First-principles data

Formula; Space group; Case; Theory; Remark; Calculated band gap E_g [eV]; observed
Ca₃Mn₂O₈; R-3m; -; PBEsol+U; -; 1.4; -
NaZn₄As₃; P4/mmm; -; SCAN; -; 0.3; -
AgCuCl₂; P4/mmm; -; r2SCAN+D3(BJ); -; 0.5; -
ZnTiI₆; R-3; -; PBEsol0; -; 1.7; -
rock-salt rubidium hydride; Fm-3m; biaxially strained by +0.75% in the (001) plane; HSE06@PBE; -; 3.8; unstrained RbH (Fm-3m): optical gap = 4.91 eV (at an unstated temperature, by optical transmission)
elemental bismuth (Bi); Fm-3m; -; PBEsol+SOC; -; 0.0; Bi (phase not stated): band gap = 0.8 eV (monolayer, planar honeycomb bonded to SiC(0001), topologically nontrivial gap)
SnWO₅; I4mm; under 6 GPa pressure; GLLB-SC; -; 4.3; -
Ge3N4; I-43d; -; r2SCAN meta-GGA; -; 2.1; -
TiW3Al2C2; P-6m2; -; GGA-PBE; -; 0.0; -
rhombohedral bismuth triselenide; -; biaxially strained by +1% in the (0001) plane; PBE+D3(BJ); doubtful: the gap is so narrow that the bands may be crossed or inverted; 0.1; unstrained Bi2Se3 (rhombohedral, R-3m): band gap = 0.3 eV (single crystal)
Cd₄Hg₂SeS₅; P3m1; biaxially strained by +3% in the (11-20) plane; HSEsol; -; 0.8; -
ordered Sn₀.₅Si₀.₅C; P3m1; P3m1-type order, 12% pairs of dissimilar atoms; PBE+D3; -; 0.9; -
Ge4Si; R-3m; -; GGA-PBEsol; -; 0.3; Ge0.8Si0.2 (diamond, random alloy, Fd-3m): band gap = 0.85 eV (300 K)
Ta₂W₂CN₃; P4/mmm; under 8 GPa pressure; GGA-PBE; -; 0.0; -
Pb₂SnHfO₆; R3m; ε_[11-20] = -4.5%, uniaxial; HSE06@PBE; doubtful: the step to a band edge, which was taken from another method's bands, may not hold here; 4.3; -
ScGaAlN₃; I4mm; -; GGA-PBE; -; 0.8; -
MgZnO2; P3m1; -1.5% uniaxial strain along [1-100]; HSE06@PBE; -; 3.4; MgZnO2 (alloy, P63mc): band gap = 4.5 eV (film)
AsAl3B2N6; P3m1; -; GGA-PBE; -; 0.0; -
SnCdS₂; P4/mmm; ε_[100] = +2%, uniaxial; MS2; -; 0.0; -
wurtzite zinc(II) oxide; -; biaxially strained by -0.75% in the (0001) plane; HSE06@PBE; -; 2.4; unstrained ZnO (P63mc): band gap = 3.34 eV
GeSi5N8; Pm; -; HSEsol; -; 5.3; -
CdMgSSe; P3m1; biaxially strained by -0.75% in the (0001) plane; HSE06@PBE; -; 2.5; -
hafnium(IV) selenide (HfSe₂); -; 2D form; HSE06 hybrid DFT; -; 1.2; -
NaCl-type molybdenum mononitride; -; -; LAK; -; 0.0; band gap = 0 eV (B1, a metal, no gap)